LDA run on B-niobium(V) oxide, substitutional Lu impurity at the Nb site, 1 of 8 replaced finished: calculated widest gap near the Fermi level = 2.374 eV, calculated gap between filled and empty levels = 0.000 eV; vs experiment: undoped Nb2O5 (phase not stated): band gap 3.4 eV (approximate)
DD-PBE0 run on Cd5ZnS3Se3 (R3), neutral Cd vacancy (site 1 of 3), 24-atom cell (remark: doubtful: the moment doesn't fit the electron count, so bands are partly filled on this k-mesh) finished: calculated widest gap near the Fermi level = 1.153 eV, calculated gap between filled and empty levels = 0.000 eV, net spin moment of the cell = 1 μB, largest spin moment on one atom = 0.175 μB
evGW@r2SCAN run on ordered CsCl0.75Br0.25 (Pm-3m) finished: calculated widest gap near the Fermi level = 7.717 eV, calculated gap between filled and empty levels = 7.717 eV
PBEsol run on MgIn2HfO6 (R3), substitutional Si impurity at the In site (site 1 of 2), 1 of 8 replaced finished: calculated widest gap near the Fermi level = 2.464 eV, calculated gap between filled and empty levels = 0.000 eV
PBEsol run on ordered Cd0.625Zn0.375Se (P3m1), neutral Zn self-interstitial, 48-site supercell finished: calculated widest gap near the Fermi level = 0.215 eV, calculated gap between filled and empty levels = 0.123 eV
r2SCAN run on Ba4Bi2O (P21/m), neutral H interstitial, 28-site supercell finished: calculated widest gap near the Fermi level = 1.035 eV, calculated gap between filled and empty levels = 0.000 eV
HSE06 run on γ-tungsten(VI) oxide, substitutional Si impurity at the W site (site 2 of 2), 1 of 8 replaced finished: calculated widest gap near the Fermi level = 2.340 eV, calculated gap between filled and empty levels = 2.340 eV, net spin moment of the cell = 2 μB, largest spin moment on one atom = 0.762 μB; vs experiment: undoped WO3 (P21/c): band gap 2.7 eV
HSE06 run on chalcopyrite silver indium selenide finished: calculated widest gap near the Fermi level = 0.935 eV, calculated gap between filled and empty levels = 0.935 eV; vs experiment: band gap 1.24 eV (chalcopyrite, 300 K)
r2SCAN run on ordered AlP0.25Sb0.75 (R3m), neutral antisite Sb on the P sublattice, 32-site supercell finished: calculated widest gap near the Fermi level = 0.702 eV, calculated gap between filled and empty levels = 0.702 eV
HISS run on SrPtTeO6 (P312), neutral Xe interstitial, 27-site supercell finished: calculated widest gap near the Fermi level = 4.082 eV, calculated gap between filled and empty levels = 4.082 eV
HSE06 run on YBiO3 (R3c), substitutional Sb impurity at the Bi site, 1 of 6 replaced finished: calculated widest gap near the Fermi level = 4.246 eV, calculated gap between filled and empty levels = 4.246 eV; vs experiment: YBiO3 (defective fluorite-type cubic, Fm-3m): smallest direct gap 3.6 eV (film, spectroscopic ellipsometry and optical transmission)
HSE06 run on Na3TeH (P63/mmc), P substituting for Te, 1 in 6 finished: calculated widest gap near the Fermi level = 2.144 eV, calculated gap between filled and empty levels = 0.538 eV, net spin moment of the cell = 1 μB, largest spin moment on one atom = 0.318 μB
DSH run on A-type lanthana, substitutional Er impurity at the La site, 1 of 18 replaced (remark: doubtful) finished: calculated widest gap near the Fermi level = 6.542 eV; vs experiment: undoped La2O3 (P-3m1): band gap 5.4 eV
SCAN run on Cs4Re6Se13 (C2/c), substitutional Os impurity at the Re site (site 2 of 3), 1 of 12 replaced finished: calculated widest gap near the Fermi level = 0.612 eV, calculated gap between filled and empty levels = 0.612 eV
HSE06 run on cesium tetraiodomercurate (Cs2HgI4) (P21), neutral Cs self-interstitial, 28-site supercell finished: calculated widest gap near the Fermi level = 1.774 eV, calculated gap between filled and empty levels = 0.636 eV, largest spin moment on one atom = 0.321 μB
HSE06 run on P2WO8, Si substituting for P in a sheet, 1 in 6 (remark: doubtful: differences from other cells or methods may come from unequal k-meshes, smearings or other settings) finished: calculated widest gap near the Fermi level = 1.908 eV, calculated gap between filled and empty levels = 1.908 eV, largest spin moment on one atom = 0.718 μB
r2SCAN0 run on Cd2Hg2STe3 (Pmm2), neutral Te vacancy (site 2 of 3), 32-atom cell finished: calculated widest gap near the Fermi level = 2.159 eV, calculated gap between filled and empty levels = 2.159 eV
evGW0@r2SCAN run on Na4FeO3 (Cc) finished: calculated widest gap near the Fermi level = 1.376 eV, calculated gap between filled and empty levels = 1.376 eV
PBE0 run on Zr3GeO8 (I-42m) finished: calculated widest gap near the Fermi level = 6.530 eV, calculated gap between filled and empty levels = 6.530 eV
HSE06 run on nickel germanate (Ni2GeO4) (I41/amd), substitutional Bi impurity at the Ge site, 1 of 4 replaced finished: calculated widest gap near the Fermi level = 0.973 eV, calculated gap between filled and empty levels = 0.542 eV, net spin moment of the cell = 15.01 μB, largest spin moment on one atom = 1.698 μB
HSE06 run on Cd6SeTe5 (P1), substitutional I impurity at the Se site, 1 of 4 replaced finished: calculated widest gap near the Fermi level = 1.360 eV, calculated gap between filled and empty levels = 0.000 eV
r2SCANh run on 8H-zinc sulphide (P63mc), substitutional I impurity at the S site (site 4 of 4), 12.5% I substitution finished: calculated widest gap near the Fermi level = 1.389 eV, calculated gap between filled and empty levels = 0.000 eV; vs experiment: undoped ZnS (8H, P63mc): band gap 3.83 eV
r2SCAN run on MgY2HfO6 (R3), neutral Hf interstitial, 40-atom cell finished: calculated widest gap near the Fermi level = 3.661 eV, calculated gap between filled and empty levels = 0.672 eV
PBE0 run on ordered Ge0.125Si0.875 (P-4m2) (remark: doubtful: the k-mesh, or the interpolation on it, may be too coarse) finished: calculated widest gap near the Fermi level = 1.736 eV, calculated gap between filled and empty levels = 1.736 eV